First-principles data

Li2NbAsO6 in R3 was studied in MACE-MPA-0 (machine-learned potential), where its atomic volume equals 10.8 Å^3/atom.

HfGe3Si2N8 in Pm was studied in MACE-MPA-0 (machine-learned potential), where its atomic volume equals 12.6 Å^3/atom.

Within GFN1-xTB (tight binding), Co1 Ni3 Si8 in #12 (+0.5% uniaxial strain parallel to [010]) is found to have an atomic volume of 14.5 Å^3/atom.

Within rigid-ion Morse (force field), Ca1 O6 Sn2 Sr1 in #123 is found to have an atomic volume of 13.2 Å^3/atom.

SrAl4 in I4/mmm (-1.5% uniaxial strain along [001]) was studied in PBE, where its atomic volume equals 22.2 Å^3/atom.

Experimentally, SrTiO3 (Pm-3m) at ambient pressure has a volume of 11.91 Å³/atom (diffraction). Within PET-OMat-S (machine-learned potential), cubic strontium titanium trioxide in #221 (at 6 gigapascals) is found to have an atomic volume of 11.9 Å^3/atom.

Nb1 O5 Ta1 in #107 (at 6 gigapascals) was studied in PBEsol, where its atomic volume equals 18.1 Å^3/atom.

Within SevenNet-l3i5 (machine-learned potential), Fe2 Li1 Mn3 O8 in #160 (at 1.5 gigapascals) is found to have an atomic volume of 10.9 Å^3/atom.

Within MACE-MPA-0 (machine-learned potential), Fe1 Mn1 Ni1 Pd1 in #47 is found to have an atomic volume of 13.2 Å^3/atom.

Al3PAs2 in Cmc21 (+3% uniaxial strain along [010]) was studied in PBEsol, where its atomic volume equals 22.3 Å^3/atom.

Cd3 Se1 Te2 in #21 ((100) biaxial strain, ε = -3%) was studied in MACE-MPA-0 (machine-learned potential), where its atomic volume equals 29.5 Å^3/atom.

C1 Si4 Sn1 in #8 ((010) biaxial strain, ε = -1.5%) was studied in PBE, where its atomic volume equals 19.6 Å^3/atom.

Within PBEsol, Mo3 N4 Zr1 in #164 is found to have an atomic volume of 10.3 Å^3/atom.

Hf2 In1 K1 Se6 in #38 was studied in PET-OMat-S (machine-learned potential), where its atomic volume equals 29.4 Å^3/atom.

Within PBE, O8 Si3 Zr1 in #42 (-3% uniaxial strain parallel to [001]) is found to have an atomic volume of 20.7 Å^3/atom.

Co3 Ge2 Pd1 Si2 in #6 was studied in SevenNet-l3i5 (machine-learned potential) (remark: doubtful: it relaxed to a cell whose proportions differ from the given one's by over 8%), where its atomic volume equals 13.3 Å^3/atom.

Within PBE+D3(BJ), Al1 B3 N4 in #44 is found to have an atomic volume of 9.9 Å^3/atom.

Within PBEsol, Pt1 S8 Sn3 in #166 ((0001) biaxial strain, ε = -0.8%) is found to have an atomic volume of 22.2 Å^3/atom.

As measured, ScAlO3 (Pnma) has a volume of 9.30 Å³/atom (diffraction). scandium orthoaluminate (ScAlO₃) in #148 (R3 ordering, 64% unlike pairs) was studied in rigid-ion Morse (force field), where its atomic volume equals 10.0 Å^3/atom.

Measurements on unstrained SiO2 (C2221) find a volume of 15.08 Å³/atom (diffraction). Within BKS (force field), silicon(IV) oxide (SiO₂) in #20 (+2% uniaxial strain parallel to [001]) is found to have an atomic volume of 15.2 Å^3/atom.

Within PET-OMat-S (machine-learned potential), Al3 Ir2 Rh1 in #123 is found to have an atomic volume of 13.6 Å^3/atom.

Within MACE-MPA-0 (machine-learned potential), Mn3 O8 V1 in #47 is found to have an atomic volume of 10.1 Å^3/atom.

Within r2SCAN+D3(BJ), ordered MoS₀.₅Se₁.₅ in #31 ((001) biaxial strain, ε = -2.4%) is found to have an atomic volume of 19.1 Å^3/atom.

SiSn in F-43m was studied in AM05, where its atomic volume equals 27.1 Å^3/atom.

Hf1 Mg4 O8 Si1 in #216 was studied in MACE-MPA-0 (machine-learned potential), where its atomic volume equals 10.8 Å^3/atom.

Within SCAN, wurtzite beryllium telluride in #186 is found to have an atomic volume of 22.4 Å^3/atom.

When unstrained Tl2SnCl6 (Fm-3m) is measured, the volume is 27.53 Å³/atom (diffraction). Tl2SnCl6 in Fm-3m (+1.6% biaxial strain in the (110) plane) was studied in r2SCAN, where its atomic volume equals 28.6 Å^3/atom.

Within PBE+D3(BJ), MgSnO2 in P4mm is found to have an atomic volume of 17.0 Å^3/atom.

Within PBE, Co2Ag2As in Cccm is found to have an atomic volume of 15.0 Å^3/atom.

In4SbAs2P in P-42m was studied in GFN1-xTB (tight binding), where its atomic volume equals 29.2 Å^3/atom.

Mn2 S4 Sn1 in #65 ((001) biaxial strain, ε = +2.4%) was studied in PBEsol, where its atomic volume equals 19.5 Å^3/atom.

Within optB88-vdW, Pb1 S2 Zn1 in #187 is found to have an atomic volume of 28.5 Å^3/atom.